Simulation summary

tetragonal Bi2O2Se (#139) (+1.5% [001] uniaxial strain) was studied in r²SCAN, where its volume per atom equals 18.8 Å3/atom. Experimentally, unstrained Bi2O2Se (I4/mmm) has a volume of 18.49 Å³/atom (diffraction).

Within GGA-PBEsol, trigonal CsK2O8P2Sc (#164) (remark: without LO-TO splitting) is found to have an ω_max(Γ) of 1140 cm-1.

Within TM, orthorhombic Ni2OSe (#69) is found to have an E_f of -0.25 eV atom⁻¹.

Within r²SCAN+D4, Sr4BaO5 (I4/mmm) is found to have an E_f of -2.96 eV atom⁻¹.

Within LDA, trigonal S2Se4Ti3 (#156) ((0001) biaxial strain, ε∥ = +1%, ε⊥ = 0) is found to have an average DOS within approximately ±0.2 eV of the Fermi level of 0.321 states/eV per atom, a strain energy per atom of 1.828 meV atom⁻¹ and an avg. in-plane stress (+ = tension) of 1.605 GPa.

trigonal As2CaMg2 (#164) was studied in HSE, where its calculated smallest valence-to-conduction band gap at the same k-point equals 2.440 eV.

Within HSE, ZrCo2P2 (P-3m1) is found to have an E_f of -0.76 eV atom⁻¹.

Within r²SCAN, YSc3In4 (I4/mmm) is found to have an E_f of -0.55 eV atom⁻¹.

Within GGA-PBEsol, tetragonal BN2NaZn (#119) is found to have a mean electronic dielectric constant ε∞ of 3.884 and an orientationally averaged refractive index in the long-wavelength limit of 1.971.

rhombohedral Al7As2Sb5 (#160) (-2% [11-20] uniaxial strain) was studied in r²SCAN, where its strain energy per atom equals 3.253 meV atom⁻¹ and its longitudinal stress in uniaxial tension (+) or compression (−) equals -1.911 GPa.

Within CHGNet 0.3.0 (machine-learned potential), full-Heusler AlCo2Mn ((111) in-plane biaxial strain of +1.2%) is found to have a strain energy per atom of 2.778 meV atom⁻¹ and an avg. in-plane stress (+ = tension) of 3.294 GPa.

monoclinic Ag2GeS3TeZn (#8) was studied in HSE, where its calculated VBM–CBM gap equals 1.08 eV.

Within HSE, tetragonal Ag2CaMg2 (#139) ((100) in-plane biaxial strain of +2%) (remark: doubtful: the k-mesh, or the interpolation on it, may be too coarse) is found to have a strain energy per atom of -0.046 meV atom⁻¹ and an avg. in-plane stress (+ = tension) of 0.345 GPa.

monoclinic Ag4BaSb4Sr3 (#12) was studied in HSE, where its volume per atom equals 29.5 Å3/atom.

Within GGA-PBEsol, Ag2HgSnS4 (I-42m) is found to have a G_VRH of 15.34 GPa, a modulus of elasticity (Hill average) of 42.52 GPa, an elastic stiffness coefficient c11 of 72.60 GPa, an elastic stiffness coefficient c12 of 56.16 GPa, an elastic stiffness coefficient c13 of 56.22 GPa and an elastic stiffness coefficient c33 of 75.18 GPa.

Within GGA-PBEsol, hexagonal Pd5Zn (#189) is found to have an elastic stiffness coefficient c33 of 279.5 GPa, an elastic stiffness coefficient c44 of 42.97 GPa, an intraband plasma frequency ωp (isotropic average) of 3.764 eV, an in-plane Drude plasma frequency of 4.097 eV, an intraband plasma energy for polarisation parallel to the c axis of 2.990 eV and a bulk resistivity × MFP, directional mean of 12.27 10⁻¹⁶ Ω m².